Calculated properties

## orthorhombic lanthanum orthotantalate
DFT (PBE) results
V/N: 13.9 Å^3/atom
measured: volume = 13.70 Å³/atom (diffraction)

## TlI-type silver monochloride
DFT (PBEsol) results
E_f: -0.40 eV per atom
measured: AgCl (cubic, Fm-3m): formation enthalpy = -127 kJ/mol (298 K)

## TaNbP2 (Imm2), +1.5% biaxial strain in the (001) plane, other dimensions held
DFT (PBEsol) results
strain energy: 10.74 meV/atom
half-trace of the in-plane stress tensor (compression negative): 7.407 GPa

## AlBP2 (No. 156)
PET-MAD-S 1.6 (machine-learned potential) results
K_0: 96 GPa

## fcc elemental iron (No. 225)
MACE-MPA-0 (machine-learned potential) results
remark: not the ground state
V/N: 10.3 Å^3/atom
measured: volume = 11.89 Å³/atom (diffraction)

## Ca4Ga2Mn2O11 (No. 123)
DFT (PBE) results
remark: not the ground state
ρ_calc: 4.433 g/cm³
nearest-neighbor distance averaged over all atoms: 2.032 Å
lattice parameter a: 5.375 Å
c-axis length: 7.594 Å
average Ga-site bond length (5 nearest neighbors): 1.895 Å

## Ti (Fm-3m)
WC results
K_0: 117 GPa
measured: Ti (P63/mmc): bulk modulus = 105.1 GPa (isothermal)

## PbBi2SnO6 (R3), +2% biaxial strain in the (10-10) plane, other dimensions held
DFT (LDA) results
harmonic average of the effective mass of holes over crystal directions: 1.349 m0
half-trace of the in-plane stress tensor (compression negative): 3.254 GPa

## zinc-blende Si0.5Ge0.5, under an applied pressure of 3 GPa
GFN1-xTB (tight binding) results
theoretical minimum direct energy gap: 1.843 eV

## ordered GaAs0.25Sb0.75 (No. 115)
PET-MAD-S 1.6 (machine-learned potential) results
E_f: -0.27 eV per atom

## Lu6ZnInC2 (P4/mmm), +1.5% shear strain between [001] and [110]
DFT (PBEsol) results
nearest-neighbor distance averaged over all atoms: 2.542 Å
shortest In nearest-neighbour distance: 3.323 Å
longest In–neighbour distance in the first coordination sphere: 3.357 Å

## Bi3SbTe6, sheet
DFT (PBEsol) results
valence band maximum below the vacuum level: 5.27 eV

## Ag4Y3 (No. 148)
DFT (PBEsol) results
near-Fermi-level density of states (DOS, window half-width ≈ 0.4 eV): 0.728 states/eV per atom

## CoRh (No. 187)
DFT (PBE) results
magnetic moment: 1.17 Bohr magnetons per atom

## AlGa2N3 (No. 156)
DFT (PBE) results
remark: doubtful: it includes the strain energy of another functional's geometry
E_f: -0.75 eV per atom

## CaIn2Si2 (P4mm)
DFT (r2SCAN) results
theoretical band gap E_g: 0.00 eV

## ordered Ba0.5Sr0.5Ga4 (No. 12), [100] axis strained uniaxially by +1%
DFT (PBE) results
near-Fermi-level density of states (DOS, window half-width ≈ 0.2 eV): 0.251 states/eV per atom
strain energy: 0.391 meV/atom
uniaxial tensile stress (negative in compression): 0.542 GPa

## tetragonal dimolybdenum nitride, [001] axis strained uniaxially by -1%
CHGNet 0.3.0 (machine-learned potential) results
V/N: 12.2 Å^3/atom
measured: unstrained Mo2N (I41/amd): volume = 11.76 Å³/atom (diffraction)

## ordered SnS1.5Se0.5 (No. 26), [010] axis strained uniaxially by +2.4%
DFT (LDA) results
average electron effective mass: 0.30 m0

## ordered InSe0.5S0.5 (No. 164)
HSE06@PBE results
theoretical minimum direct energy gap: 1.266 eV

## GeO6Si2 (No. 5), +3% biaxial strain parallel to (001), zero out-of-plane strain
SevenNet-l3i5 (machine-learned potential) results
strain energy: 5.920 meV/atom
half-trace of the in-plane stress tensor (compression negative): 2.201 GPa

## CoFeNi (No. 156)
PET-OMat-S (machine-learned potential) results
K_0: 168 GPa
measured: CoFeNi (alloy, Fm-3m): bulk modulus = 177 GPa (from single-crystal sound velocities)

## Co3P4Rh3Sc (No. 6), [010] axis strained uniaxially by -1.2%
PET-OMat-S (machine-learned potential) results
strain energy: 0.980 meV/atom
uniaxial tensile stress (negative in compression): -2.090 GPa

## GaInPSb (R3m), -0.8% uniaxial strain along [0001]
DFT (PBEsol) results
average Poisson strain: 0.167 %

## In2SbP (P-4m2)
r2SCAN+D3(BJ)-ATM results
lowest optical phonon frequency at Γ (imaginary shown as negative): 49.30 cm-1

## ordered Ge0.5Si0.5O2 (No. 46)
DFT (PBE) results
ρ_calc: 2.175 g/cm³
nearest-neighbor distance averaged over all atoms: 1.660 Å
lattice parameter a: 5.429 Å
length of lattice vector b: 9.212 Å
c-axis length: 10.06 Å
average Ge-site bond length (4 nearest neighbors): 1.743 Å

## GaMg3P (No. 221)
DFT (PBEsol) results
VRH Poisson's ratio: 0.304
longitudinal wave velocity of the polycrystalline aggregate: 5.331 km/s
transverse wave speed c_T in a polycrystalline solid: 2.829 km/s
Debye temperature from elastic constants: 332.5 K

## IrCo5 (Amm2), +1% biaxial strain in the (100) plane
SevenNet-l3i5 (machine-learned potential) results
V/N: 11.8 Å^3/atom

## AlHf2KOS5 (No. 38), at the lattice parameters of RbAlHf2S5O
mBJ results
theoretical minimum direct energy gap: 2.097 eV

## B2 RuTa
r2SCAN+rVV10 results
theoretical band gap E_g: 0.00 eV

## Ga6N5P (P3m1)
DFT (r2SCAN) results
E_f: -0.47 eV per atom

## Hf2O9Sr3Zr (No. 123), +3% biaxial strain parallel to (001), zero out-of-plane strain
DFT (PBEsol) results
average electron effective mass: 0.53 m0